PBE run on Pb2SnTiO6 (P4/mmm, #123) finished: volume = 13.2 Å3/atom
PBE run on In2GaAs3 (I-4m2, #119), (001)-plane biaxial strain: -1.6% finished: ε⊥ (normal to the (001) plane) = 1.576 %
PBEsol run on Sb2Se2Te, sheet (remark: doubtful) finished: EA = 4.30 eV
PBEsol run on InBi (P63/mmc) (remark: doubtful: it includes the strain energy of another functional's geometry) finished: energy per atom referenced to the P4/nmm structure = 86.93 meV per atom
SevenNet-0 (machine-learned potential) run on Pt2Si (Pnma, #62) finished: volume = 15.2 Å3/atom; vs lab value: Pt2Si (I4/mmm): volume 15.49 Å³/atom (diffraction)
PBEsol run on Li2CdPb (Fm-3m, #225) finished: elastic stiffness coefficient c44 = 35.76 GPa, isotropic Poisson ratio (VRH) = 0.282
PBEsol run on AuAgIn (P63/mmc, #194) finished: theoretical density = 12.61 g/cm^3, mean nearest-neighbor separation = 2.771 Å, a-axis lattice constant = 4.736 Å, c = 5.689 Å, average nearest-neighbor distance at the 11-coordinate Ag site = 2.944 Å
rigid-ion Morse (force field) run on MgZr2O5 (Cmcm) finished: bulk modulus B0 = 162 GPa